DFT results

crystal & symmetry & system & experimental value & theory & cell volume per atom [Å³ per atom] \\
\hline
Ca4ZnAg & I422 & - & - & HSE06 & 32.2 \\
zircon-type ScVO$_{4}$ & I4$_{1}$/amd, tetragonal & under an applied pressure of 2 GPa & ScVO4 (I41/amd) at ambient pressure: volume 11.79 Å³/atom (296 K, diffraction) & HSE06 & 11.5 \\
PbSi5 & C2/m & +1.2% biaxial strain in the (001) plane & - & r²SCAN & 23.3 \\
MgZn$_{2}$O$_{3}$ & P31m, trigonal & - & - & SOGGA & 11.8 \\